First-principles data

## Sr3SbBO3 (space group P63/mmc)
r2SCAN+rVV10 results
calculated energy gap: 2.56 eV

## ScInTe3 (space group Pnma)
r2SCAN+rVV10 results
cell volume per atom: 33.0 Å^3/atom

## Ca2ZnTe2S (space group Cmc21, no. 36), temperature: 300, mass of: Te, mass: 57.4
Boltzmann equation in r2SCAN, with Te's mass set to 57.4 results
directionally averaged κL at 300 K from the r2SCAN phonon BTE with one element's mass altered: 2.91 W/(m·K)
lattice thermal conductivity along the most conductive direction at 300 K (BTE, r2SCAN, atomic mass of one element changed): 3.70 W/(m·K)
lattice thermal conductivity along the least conductive direction at 300 K (BTE, r2SCAN, one element's atomic mass modified): 2.43 W/(m·K)
ratio of κph along the most conductive direction to that along the least conductive at 300 K with one element assigned a different mass (Boltzmann transport, r²SCAN meta-GGA): 1.52
direction-averaged κL at 300 K without isotope scattering (r2SCAN phonon BTE, modified atomic mass for one element): 2.93 W/(m·K)
average phonon linewidth-to-frequency ratio at 300 K from the r2SCAN Boltzmann transport equation with the mass of one element modified: 2.58 %

## MgPdZn2 (space group I4/mmm, no. 139)
r2SCAN+rVV10 results
net magnetic moment μ: 0.00 μB per atom

## BaCu2SnSe4 (space group Ama2, no. 40)
r2SCAN+rVV10 results
ρ: 5.56 g/cc
formation energy with respect to competing phases: 4 meV per atom
cohesive energy: 3.97 eV/atom
lab value: density 5.555 g/cm³ (orthorhombic, X-ray density)

## Ti5CN4 (space group C2/m, no. 12), double counting: following, bands: r2scan, kelvin: 600, wavelength: 5000
r2SCAN+DMFT at 600 K with no U on the anions, paramagnetic, from the conductivity under 0.5 eV results
plasma energy ħω_p from σ1(ω) below 0.5 eV in dynamical mean-field theory: 6.31 eV

## SrCdGa4O8 (space group Imm2, no. 44)
DFT-HSE06 results
calculated direct gap Eg^dir: 4.04 eV

## Ba3Tm4O9 (space group R3, no. 146)
DFT-r2SCAN results
cell volume per atom: 16.3 Å^3/atom
lab value: volume 16.51 Å³/atom (diffraction)

## TiNb2C3 (space group C2/m, no. 12)
DFT-r2SCAN results
Allen-Dynes logarithmic average frequency ωln calculated with the r2SCAN functional: 33.2 meV
intrinsic London penetration depth calculated with r²SCAN: 44 nm
ξ_clean (r²SCAN): 67 nm
relative width of the superconducting gap distribution on the Fermi surface (r2SCAN functional): 29 %
λ⟨ω²⟩ (r2SCAN): 1349 meV²

## Ti5Sn3O (space group P63/mcm, no. 193)
DFT-PBEsol results
compression modulus: 132 GPa

## TiVAl2 (space group P4/mmm, no. 123)
DFT-r2SCAN results
cell volume per atom: 15.4 Å^3/atom

## RuN2 (space group Pnnm)
DFT-r2SCAN results
E_form: 0.26 eV/atom